Computed values

Task: estimate the DFT-PBEsol result for FeRhAu (P4/nmm).
Answer: length of lattice vector a 2.723 Å, unit cell dimension c 11.39 Å, density ρ 13.98 g/cm³ and ⟨d_NN⟩ 2.618 Å

Task: estimate the DFT-HSE06 result for AlGa4InLa2Pd2 (Pmm2, #25).
Answer: formation energy -0.84 eV/atom

Task: estimate the DFT-r2SCAN result for Al4As4InSb (I-4m2, #119) (pressurized to 4 GPa).
Answer: median energy of optical transitions 4.632 eV

Task: estimate the MACE-MPA-0 (machine-learned potential) result for Fe9Ge (C2/m, #12).
Answer: modulus of rigidity (Hill average) 89.77 GPa, modulus of elasticity (Hill average) 233.7 GPa, Poisson's ratio ν_H in the Hill approximation 0.301, longitudinal wave speed c_L in a polycrystal 6.294 km/s, polycrystalline shear wave velocity 3.356 km/s and Debye temperature Θ_D from the average sound velocity 487.8 K

Task: estimate the HSE06+D3(BJ) result for Hf3S5Se5Ti2 (Cm, #8) ((010) biaxial strain, ε = -2%).
Answer: calculated band-gap energy 0.58 eV

Q: What does r2SCAN+D3(BJ) give for C4H4N2O3 (P-1) (at 1.5 GPa)?
A: The hole conductivity effective mass (directional harmonic mean) is 3.301 m_e.

Q: What does DFT-PBEsol give for AlAsGa4P4 (Imm2, #44)?
A: The hole conductivity effective mass (directional harmonic mean) is 0.223 m_e.

Q: What does DFT-PBEsol give for CoNiPd (Imm2, #44)?
A: The maximum first-shell bond length around cobalt is 2.726 Å.

Q: What does rVV10 give for C8H18N2O4 (C2/m, #12) (pressurized to 4.5 GPa)?
A: The lowest zone-centre optic mode frequency (negative when imaginary) is -93.32 cm⁻¹.

Q: What does DFT (LDA) give for C2N2Se3 (Pnma, #62)?
A: The average electron effective mass is 0.65 m_e.

Task: estimate the rVV10 result for Kr (Im-3m, #229) (pressurized to 4 GPa).
Answer: calculated smallest direct gap 7.097 eV
In experiments on Kr (solid, Fm-3m) at ambient pressure, the band gap is 11.7 eV (20 K, optical absorption).

Q: What does PET-OMat-S (machine-learned potential) give for Cd6S4SeTe (P3m1, #156)?
A: The lowest zone-centre optic mode frequency (negative when imaginary) is 20.73 cm⁻¹.

Q: What does MS0 give for AsTeU (P4/nmm, #129)?
A: The density of states within about 0.2 eV of the Fermi energy is 1.089 states/eV per atom, the spin polarization ratio near the Fermi energy is 84.18 % and the largest on-site spin moment is 2.391 Bohr magnetons.
In experiments on AsTeU (I4/mmm), the ordered moment is 1.59 μB (for U, 4.2 K, neutron powder diffraction).

Q: What does DFT-PBEsol give for AuIrNi6 (P4/mmm, #123)?
A: The magnetic moment is 0.38 Bohr magnetons per atom.

Task: estimate the DFT-PBEsol result for Ba4AgP (P2/m).
Answer: formation energy -0.43 eV/atom

Q: What does DFT-r2SCAN give for CsBe4As3 (P4/mmm) (-1.5% uniaxial strain along [001])?
A: The calculated smallest direct gap is 1.066 eV.

Task: estimate the DFT (LDA) result for BaCu2Se4Si (I222, #23) (uniaxial strain ε = +1.6% along [100]).
Answer: calculated band-gap energy 0.73 eV
In experiments on unstrained BaCu2Se4Si (P3221), the band gap is 2.62 eV (powder).

Task: estimate the DFT-PBEsol result for La5O12V2 (C2/m, #12) (ferromagnetically ordered).
Answer: magnetic moment 0.05 Bohr magnetons per atom

Task: estimate the GW (G0W0@HSE06) result for andalusite (Al2O5Si) (pressurized to 16 GPa).
Answer: calculated band-gap energy 8.56 eV
Experiment gives Al2O5Si (andalusite, Pnnm) at ambient pressure a band gap of 9.2 eV (300 K, normal-incidence specular reflectance).

Task: estimate the DFT-HSE06 result for Hg2Se4Si (I-42m, #121).
Answer: calculated smallest direct gap 1.713 eV, modulus of rigidity (Hill average) 14.91 GPa, modulus of elasticity (Hill average) 38.48 GPa, stiffness matrix element C11 43.28 GPa, stiffness matrix element C12 18.66 GPa and stiffness matrix element C13 27.00 GPa

Task: estimate the SevenNet-l3i5 (machine-learned potential) result for Cd4HgSe3Te2 (Cm, #8) ((100) biaxial strain, ε = +3%).
Answer: volume 33.7 Å³ per atom

Q: What does MACE-MPA-0 (machine-learned potential) give for Pb2SeSn2Te3 (C2/m, #12)?
A: The formation energy is -0.39 eV/atom.

Q: What does OFR2 give for AlCo3Nb2 (P4/mmm, #123) (ε_biax = +4.5% in the (110) plane, all other strains zero)?
A: The calculated band-gap energy is 0.00 eV.

Q: What does DFT-PBEsol give for Ge4S5Sn (C2/m, #12)?
A: The mean S-site bond distance (CN = 6) is 2.712 Å.